Calculated properties

cubic spinel V₂MgO₄, under biaxial strain of +3% in the (001) plane
functional: DFT (r2SCAN)
remark: not the ground state
average volume per atom: 11 Å³/atom
expt.: unstrained V2MgO4 (Fd-3m): volume = 10.66 Å³/atom (diffraction)

Fe₅SiAs [P4/mmm, #123]
functional: DFT-PBEsol
average volume per atom: 12 Å³/atom

Ag₂Na₄BrCl₅ [Cmmm, #65]
functional: DFT-PBEsol
average volume per atom: 22 Å³/atom

IrV [Pm-3m, #221]
functional: DFT-PBEsol
average volume per atom: 14 Å³/atom
expt.: IrV (P4/mmm): volume = 13.79 Å³/atom (diffraction)

Zn₂STe [P3m1, #156], uniaxial strain ε = -1.5% along [0001]
functional: DFT (r2SCAN)
average volume per atom: 24 Å³/atom

ZrTa2Pd3Zn6 [Imm2]
functional: HISS
average volume per atom: 15 Å³/atom

InAl2PAs2 [I-4m2]
functional: TM
average volume per atom: 23 Å³/atom

ZrIn₂F₆ [P-3m1, #164], under biaxial strain of -1.2% in the (0001) plane
functional: optB88-vdW
average volume per atom: 17 Å³/atom